DFT results

## Tl2In2Te3 [R-3m], no spin
r2SCAN+rVV10 results
volume: 36 Å³ per atom

## orthorhombic Pd1 Pt3 S4 [Fmmm, orthorhombic]
r²SCAN results
volume: 19 Å³ per atom

## cubic Au2 In1 Yb1 [Fm-3m, cubic]
r²SCAN results
volume: 21 Å³ per atom
experiment: volume = 20.18 Å³/atom (diffraction)

## trigonal Br1 C2 N2 Rb3 [P-3m1, trigonal]
r²SCAN results
volume: 31 Å³ per atom

## ZrSnO4 [Cmmm]
r²SCAN results
volume: 13 Å³ per atom

## hexagonal Ba1 O3 Ti1 [P63mc, hexagonal]
r²SCAN results
volume: 14 Å³ per atom
experiment: Ba1 O3 Ti1 (R3m): volume = 12.84 Å³/atom (diffraction)

## hexagonal Ca1 Mg1 Si2 Zn2 [P-6m2, hexagonal]
r²SCAN results
volume: 19 Å³ per atom

## HgAl2S4 [I-4]
r2SCAN+rVV10 results
volume: 22 Å³ per atom
experiment: volume = 22.07 Å³/atom (diffraction)

## orthorhombic Ga2 Se3 [C2221, orthorhombic]
HSE06 results
volume: 25 Å³ per atom
experiment: Ga2 Se3 (Cc): volume = 24.56 Å³/atom (diffraction)

## hexagonal In1 Lu1 Mg1 [P-62m, hexagonal]
r²SCAN results
volume: 24 Å³ per atom

## rhombohedral Au1 Ba1 Ra1 [R3m, rhombohedral]
r²SCAN results
volume: 52 Å³ per atom

## rhombohedral B3 Ba2 I1 S6 [R32, rhombohedral]
HSE06 results
volume: 29 Å³ per atom

## rhombohedral Cl3 Ga1 [R-3c, rhombohedral]
rev-vdW-DF2 results
volume: 21 Å³ per atom
experiment: Cl3 Ga1 (C2/m): volume = 29.31 Å³/atom (diffraction)

## cubic Cd1 Pt1 Sc2 [Fm-3m, cubic]
r²SCAN results
volume: 19 Å³ per atom

## CsCuS2 [Cmcm]
r2SCAN+rVV10 results
volume: 31 Å³ per atom

## hexagonal Mo1 N2 Sc1 [P63/mmc, hexagonal]
r²SCAN results
volume: 10 Å³ per atom

## Lu2Rh3Cd [P-3m1]
r²SCAN results
volume: 18 Å³ per atom

## trigonal Se1 Te2 [P3m1, trigonal]
optB86b-vdW results
volume: 29 Å³ per atom

## rhombohedral As5 Ca4 Li5 Mg1 [R3m, rhombohedral]
r2SCAN+rVV10 results
volume: 20 Å³ per atom

## SnGeSe3 [Cmc21]
r²SCAN results
volume: 30 Å³ per atom

## tetragonal F1 I2 Sr1 [P4/nmm, tetragonal]
rev-vdW-DF2 results
volume: 32 Å³ per atom

## trigonal Sn5 Te4 [P-3m1, trigonal]
r²SCAN results
volume: 32 Å³ per atom

## cubic Fe1 Rh3 [Pm-3m, cubic]
r²SCAN results
volume: 13 Å³ per atom

## rhombohedral Ga2 S3 [R-3m, rhombohedral]
r2SCAN+rVV10 results
volume: 19 Å³ per atom
experiment: Ga2 S3 (Cc): volume = 21.34 Å³/atom (294 K, diffraction)